Task: estimate the HSE06@PBE result for hexagonal Mo₂SeTe₃ (space group P6̄m2) (biaxially strained by -2% in the (0001) plane).
Answer: theoretical smallest direct gap 1.114 eV

Task: estimate the GGA-PBE result for monoclinic SnZnCs₆Te₆ (space group Cm) (remark: doubtful).
Answer: direction-averaged hole mass mh (harmonic mean) 4.209 m0

Q: What does r²SCAN give for HgTe (space group F-43m)?
A: The formation energy is -0.20 eV per atom.
When it is measured, the formation enthalpy is -33.9 kJ/mol (298 K).

Task: estimate the vdW-DF-cx result for hexagonal ZnCoO₂ (space group P6̄m2).
Answer: lowest q = 0 optical phonon frequency ν_opt (minus sign if imaginary) 45.01 cm⁻¹

Q: What does DFT-LDA give for zinc(II) oxide (ZnO) ([11̄00] axis strained uniaxially by -1%)?
A: The V/N is 11.3 Å^3/atom.
When unstrained ZnO (P63mc) is measured, the volume is 11.90 Å³/atom (293 K, diffraction).

Q: What does PET-OMAD-S (machine-learned potential) give for hexagonal boron monophosphide (BP) (space group P6̄m2)?
A: The V/N is 10.3 Å^3/atom.
In experiments on BP (F-43m), the volume is 11.77 Å³/atom (diffraction).

Task: estimate the DFT-LDA result for tetragonal SnSiS₄ (space group I4̄).
Answer: formation energy -0.59 eV per atom

Task: estimate the GGA-PBEsol result for orthorhombic tritungsten carbide (W₃C) (space group Pnma) (constrained to the Cr₃C lattice).
Answer: average DOS within approximately ±0.4 eV of the Fermi level 0.376 states/eV per atom

Task: estimate the rev-vdW-DF2 result for trigonal NbTaS₃Se (space group P3m1).
Answer: average DOS within approximately ±0.2 eV of the Fermi level 0.865 states/eV per atom

Q: What does r²SCAN give for FeSi-type osmium monosilicide (space group P2₁3) (biaxially strained by +1% in the (111) plane)?
A: The E_strained − E_unstrained is 4.115 meV per atom and the mean in-plane stress σ∥ (positive = tensile) is 4.823 GPa.

Q: What does r²SCAN give for orthorhombic Sn₂SiGeTe₈ (space group Pmmm)?
A: The density is 5.742 g/cm³, the mean NN distance is 2.806 Å, the lattice constant a is 4.258 Å, the b lattice parameter is 9.516 Å, the lattice constant c is 9.700 Å and the mean radius of the first coordination shell around the tellurium site is 2.855 Å.

Task: estimate the DFT-LDA result for AgAu2 (space group Immm) (-3% biaxial strain in the (001) plane) (remark: without LO-TO splitting).
Answer: highest Γ-point phonon frequency 170 cm⁻¹

Task: estimate the PET-OMat-S (machine-learned potential) result for a 2D sheet of copper(II) telluride (CuTe) (biaxial strain ε∥ = +3%).
Answer: lowest q = 0 optical phonon frequency ν_opt (minus sign if imaginary) 64.47 cm⁻¹

Q: What does PBEsol+D3(BJ) give for orthorhombic In₃PAs₂ (space group Imm2)?
A: The V/N is 26.9 Å^3/atom.

Q: What does GGA-PBE give for tetragonal Sr₂AsNbO₆ (space group P4/mmm) (constrained to the Sr₂SbNbO₆ lattice)?
A: The average DOS within approximately ±0.2 eV of the Fermi level is 0.064 states/eV per atom.

Q: What does GGA-PBE give for tetragonal CaBaF₄ (space group P4/mmm)?
A: The V/N is 17.2 Å^3/atom.